1. BIn₂O₁₂P₃ in P6₃/m, hexagonal: PBE+D3 a-axis lattice constant 8.226 angstrom, cell parameter along the c axis 7.845 angstrom [expt.: a = 8.17, c = 7.737 Å (293 K, diffraction)]
2. BiGdPd in F4̄3m, cubic: PBE+D3 a-axis lattice constant 6.680 angstrom [expt.: a = 6.68 Å (single crystal, XRD on crystal facets)]
3. CoPt₃ in Pm3̄m, cubic: AM05 a-axis lattice constant 3.823 angstrom [expt.: a = 3.831 Å (ordered Cu3Au type)]
4. anti-La2O3-type Mg₃Sb₂: r²SCAN-L a-axis lattice constant 4.543 angstrom, cell parameter along the c axis 7.213 angstrom [expt.: a = 4.568, c = 7.229 Å (α)]
5. CoSc₂ in I4/mcm, tetragonal: DFT (r2SCAN) a-axis lattice constant 6.280 angstrom, cell parameter along the c axis 5.632 angstrom [expt.: a = 6.375, c = 5.616 Å (CuAl2 type)]
6. CRe₂ in P6₃/mmc, hexagonal: r²SCAN+D4 a-axis lattice constant 2.841 angstrom, cell parameter along the c axis 9.835 angstrom [expt.: a = 2.842, c = 9.858 Å (powder XRD)]
7. GdRu₂ in P6₃/mmc, hexagonal: optB88-vdW a-axis lattice constant 5.262 angstrom, cell parameter along the c axis 9.010 angstrom [expt.: a = 5.271, c = 8.904 Å (MgZn2 type)]
8. KFeO2 in Pbca: r²SCAN+U a-axis lattice constant 5.590 angstrom, b lattice parameter 11.221 angstrom, cell parameter along the c axis 15.939 angstrom [expt.: a = 5.577, b = 11.227, c = 15.89 Å (diffraction, on the paper's own axes)]
9. D024 Pd₃Zr in P6₃/mmc, hexagonal: B3LYP a-axis lattice constant 5.714 angstrom, cell parameter along the c axis 9.432 angstrom [expt.: a = 5.623, c = 9.254 Å (TiNi3 type)]
10. AsRb₃S₁₁Ta₂ in Cc, monoclinic: revPBE (remark: it relaxed far from the starting structure) a-axis lattice constant 14.866 angstrom, b lattice parameter 14.706 angstrom, cell parameter along the c axis 10.388 angstrom, lattice angle β 98.07 deg
11. Ag₂O₂Pd in Immm, orthorhombic: hybrid DFT (HSE06) a-axis lattice constant 3.021 angstrom, b lattice parameter 4.508 angstrom, cell parameter along the c axis 10.261 angstrom [expt.: a = 3.008 Å (X-ray powder diffraction, on the paper's own axes)]
12. RhSn₂ in I4/mcm, tetragonal: DFT (r2SCAN) a-axis lattice constant 6.435 angstrom, cell parameter along the c axis 5.710 angstrom [expt.: a = 6.412, c = 5.655 Å (high-temperature form, CuAl2 type (C16), X-ray diffraction)]